DFT results

In3GaAl2As6 in P-4m2 | PET-OMAD-S+D3(BJ) (machine-learned potential) | cell volume per atom 24.6 Å³/atom
Ga4PAs3 in P-4m2 | MN12-SX | calculated E_g 1.56 eV [observed: Ga4PAs3 (alloy, F-43m): band gap 1.72 eV (film, photoluminescence)]
RbLi2SbBr6 in R-3 | mBEEF | cell volume per atom 34.8 Å³/atom
TiMo2Sb in P42/mmc | SevenNet-0 (machine-learned potential) (remark: without LO-TO splitting) | highest Γ-point phonon frequency 318 cm-1
Cd2MgZn3O6 in P1 | MACE-MPA-0 (machine-learned potential) (remark: without LO-TO splitting) | highest Γ-point phonon frequency 505 cm-1
Hf3SnSe6Te2 in P2/m | r²SCAN+D3(BJ) | formation energy -1.13 eV per atom
InFeF6 in P-1 | HSE06 | formation energy -2.67 eV per atom
Cu2AgB in R3m | HISS (remark: doubtful: the k-mesh, or the interpolation on it, may be too coarse) | average DOS within approximately ±0.2 eV of the Fermi level 0.274 states/eV per atom | average v_F 5.432 10⁵ m/s
ZrNi6Al in P4/mmm, 4 GPa | HSE06 | average DOS within approximately ±0.2 eV of the Fermi level 0.445 states/eV per atom
V2Fe in Fmmm | PBEsol | lowest zone-center optical phonon frequency (negative if imaginary) 163.8 cm-1
MgGa3 in P4/mmm | PBEsol (remark: without LO-TO splitting) | highest Γ-point phonon frequency 230 cm-1
Mg2La2Pd in I4/mmm | PBEsol+DMFT | calculated E_g 0.00 eV
WTaN2 in P3m1, constrained to the WMoN2 lattice | HISS+SOC | calculated E_g 0.00 eV
Ti3MoSi2 in P4/mmm | r2SCAN | phonon resistivity ρ_ph perpendicular to c at T = 300 K 79.63 micro-ohm cm | e-ph resistivity at 300 K (I ∥ c) 57.08 micro-ohm cm | λ 0.518 | electron mean free path at 300 K 3.323 nm
bromellite (beryllium oxide), +1% [1-100] uniaxial strain | evGW0@r²SCAN | calculated E_g^dir 11.12 eV [observed: unstrained BeO (wurtzite, P63mc): band gap 10.6 eV]
CoPdCu2In in P3m1 | PBEsol+DMFT (remark: not the ground state) | calculated E_g 0.00 eV
YScIn2N4 in C2/m, -2.4% equibiaxial strain in (001) | r2SCAN | calculated E_g 2.38 eV
LaAlSe2 in Pmn21 | TASK | m_h* (harmonic average over directions) 0.421 m_e
TiMoP in Pmmn | MACE-MPA-0 (machine-learned potential) (remark: doubtful: it relaxed to a cell whose proportions differ from the given one's by over 8%) | cell volume per atom 14.7 Å³/atom
K3Bi3Te2SSe3 in Cm | PBEsol | bulk modulus K 32 GPa
RbBrF2 in P63/mmc, -2% equibiaxial strain in (0001) | HSE06 | calculated E_g 4.53 eV
SbSe2 in C2/m | rev-vdW-DF2 | cell volume per atom 29.1 Å³/atom
ordered Cd0.25Hg0.25Zn0.5S in Cm | evGW0@r²SCAN | calculated E_g^dir 2.185 eV
Ta2Pd in P4/nmm, +0.75% shear, axes [001] and [100] | rMS-RPBEl | average DOS within approximately ±0.2 eV of the Fermi level 0.809 states/eV per atom
ordered HgS0.8Se0.2 in I4/mmm | PBEsol | lowest zone-center optical phonon frequency (negative if imaginary) 29.62 cm-1
Ba2FeLi in R3m | HSE06 (remark: not the ground state) | largest on-site spin moment 3.509 μ_B
zinc molybdate in I41/a | HSE06 | calculated E_g^dir 3.199 eV [observed: ZnMoO4 (P2/c): optical gap 3.17 eV (at an unstated temperature, by optical absorption, on a powder of microcrystals)]
Ta2NbRu in P4/mmm, -1.5% biaxial strain in the (100) plane | OFR2 | cell volume per atom 16.2 Å³/atom
TaNbCN in R3m | HSE06 | formation energy -0.92 eV per atom
Si5Ge in P21 | GFN1-xTB (tight binding) | cell volume per atom 20.6 Å³/atom
MAX-phase V2GaC, +2.4% [11-20] uniaxial strain | PET-OMat-S (machine-learned potential) | E_strain 5.283 meV per atom | uniaxial stress (+ tensile, − compressive) 5.709 GPa
YRhC2 in C2 | r2SCAN | a 4.667 Å | unit cell dimension b 6.493 Å | cell parameter along the c axis 3.521 Å | mass per unit volume 6.718 g cm⁻³ | average nearest-neighbor distance ⟨d_NN⟩ 1.865 Å | mean Y–neighbor distance (14 nearest neighbors) 2.862 Å